{"formula": "trilayer nickelate La438", "xc": "BEEF-vdW", "DOS within ~0.4 eV of E_F [states/eV per atom]": 0.276}
{"formula": "AlAg2Ti", "sg": "Fm-3m, cubic", "xc": "SOGGA", "remark": "without LO-TO splitting", "highest-frequency Γ mode without LO–TO splitting [cm-1]": 240}
{"formula": "PAt3", "sg": "R-3, rhombohedral", "xc": "vdW-DF2", "remark": "doubtful: it relaxed to a cell whose proportions differ from the given one's by over 8%", "elastic stiffness constant C13 [GPa]": 4.07, "elastic stiffness constant C33 [GPa]": 10.35, "elastic stiffness constant C44 [GPa]": 3.07, "Poisson's ratio from the Hill-averaged bulk and shear moduli": 0.284}
{"formula": "DyInCu3Au", "sg": "R3m", "xc": "HSE06", "remark": "doubtful", "DOS within ~0.2 eV of E_F [states/eV per atom]": 0.054}
{"formula": "Sc6C2N", "sg": "C2/m, monoclinic", "xc": "PET-OMat-S (machine-learned potential)", "bulk modulus B [GPa]": 82}
{"formula": "Ni4PtPdMn4", "sg": "P4/m, tetragonal", "xc": "r2SCAN+rVV10", "lowest Γ-point phonon frequency excluding acoustic modes (imaginary reported as negative) [cm-1]": 113.5}
{"formula": "Pd7Fe2", "sg": "P-31m, trigonal", "case": "lattice parameters set to Fe2Ni7 values", "xc": "PBEsol", "average nearest-neighbor distance ⟨d_NN⟩ [Å]": 2.422, "⟨d⟩ from the Pd site to its 12 NNs [Å]": 2.469}
{"formula": "strontium copper oxychloride", "sg": "I4/mmm, tetragonal", "observed": "a = 3.972, c = 15.613 Å (K2NiF4-type body-centred tetragonal, 300 K, neutron diffraction)", "xc": "r2SCAN", "lattice parameter a [Å]": 3.962, "unit-cell edge length c [Å]": 15.79, "calculated density [g/cm^3]": 4.578, "average nearest-neighbor distance ⟨d_NN⟩ [Å]": 2.418, "distance from copper to the closest atom in its first coordination shell [Å]": 1.981, "maximum distance from Cu to its first-shell neighbors [Å]": 1.981}
{"formula": "Ni3CoY2Si4", "sg": "P-4m2, tetragonal", "case": "ε_biax = +1% in the (100) plane", "xc": "PET-OMat-S (machine-learned potential)", "mean atomic volume [Å³ per atom]": 14.9}
{"formula": "La2Te2S", "sg": "R-3m", "case": "+1.5% biaxial strain in the (0001) plane", "xc": "MACE-MPA-0+D3(BJ) (machine-learned potential)", "mean atomic volume [Å³ per atom]": 35.0}
{"formula": "Sn2CrO6", "sg": "P4_2/mnm, tetragonal", "xc": "PBEsol", "index of refraction n for 589 nm light": 2.485, "index of refraction n for 193 nm light": 1.859, "imaginary refractive index (193 nm)": 1.319}
{"formula": "SnZrHfSe6", "sg": "P3m1, trigonal", "xc": "LDA", "remark": "doubtful: it includes the strain energy of another functional's geometry", "formation enthalpy [eV/atom]": -0.77}
{"formula": "TiSn2Se5S", "sg": "Cm, monoclinic", "xc": "rev-vdW-DF2", "DOS within ~0.2 eV of E_F [states/eV per atom]": 0.308}
{"formula": "FrKAlAgCl6", "sg": "F-43m", "xc": "SCAN", "electron band mass [m_0]": 0.33}
{"formula": "Mg6Te5Se", "sg": "C2/m, monoclinic", "xc": "vdW-DF2", "G_VRH [GPa]": 27.18, "Hill-averaged Young's modulus [GPa]": 66.74, "Poisson's ratio from the Hill-averaged bulk and shear moduli": 0.228, "polycrystalline P-wave velocity [km/s]": 4.211, "transverse elastic wave velocity in the polycrystal [km/s]": 2.501}
{"formula": "ReTi2SSe5", "sg": "Cm, monoclinic", "xc": "r2SCAN+D3(BJ)", "DOS within ~0.2 eV of E_F [states/eV per atom]": 0.780}